Crystal & Symmetry & System & Method & Result & experiment \\
\hline
MnO & R-3m & - & PBEsol & formation energy -1.3 eV/atom & MnO (cubic, Fm-3m): formation enthalpy -385.1 kJ/mol, or -1.996 eV/atom (298 K) \\
Na2VCS & P-6m2 & - & PET-OMat-S (machine-learned potential) & formation energy 0.1 eV/atom & - \\
SrRu$_{2}$As$_{2}$ & I4/mmm & uniaxial strain ∥ [100]: -3%, transverse dimensions constant & WC & computed band gap 0.0 eV & unstrained SrRu2As2 (I4/mmm): band gap 0 eV (a metal, no gap) \\
Pb$_{8}$Cd$_{2}$S$_{5}$Te$_{5}$ & Cm & [100] axis strained uniaxially by -2% & HSE06@PBE & computed smallest direct gap 1.353 eV & - \\
Nb$_{4}$P$_{2}$O & P-6m2 & pressure: 8 GPa & PBEsol & volume 15 Å³/atom & - \\
Bi2Pd & I4/mmm & - & rev-vdW-DF2 & lattice constant a 3.402 Å; lattice constant c 12.86 Å; density 11.70 g/cm³; mean distance to the nearest neighbour 2.981 Å & a = 3.369, c = 12.98 Å (tetragonal beta phase, single crystal, X-ray diffraction), density 11.87 g/cm³ (β, X-ray density) \\
sarcopside-type Ni$_{3}$P$_{2}$O$_{8}$ & - & uniaxial strain ∥ [010]: +3%, transverse dimensions constant & PET-OMat-S (machine-learned potential) & energy relative to the unstrained cell 6.303 meV/atom; uniaxial stress, positive in tension 6.003 GPa & - \\
ordered Si$_{0.5}$Ge$_{0.5}$ & P6$_{3}$/mmc & - & LDA & transverse speed of sound in a polycrystal 2.576 km/s; elastic Debye temperature 333.0 K & - \\
BAs & P6$_{3}$/mmc & biaxially strained by +1.5% in the (0001) plane & LDA & lowest optical phonon at the zone centre (negative if imaginary) 23.85 cm⁻¹ & - \\
Al$_{4}$Sb$_{3}$Bi & P-4m2 & - & PBE0 & computed smallest direct gap 2.174 eV & - \\
Ti$_{2}$TaMo$_{3}$ & Cmmm & biaxially strained by -2% in the (001) plane & PET-OMAD-S (machine-learned potential) & volume 15 Å³/atom & - \\
Cs$_{2}$HfZrBr$_{6}$ & P-3m1 & - & PET-OMat-S (machine-learned potential) & volume 35 Å³/atom & - \\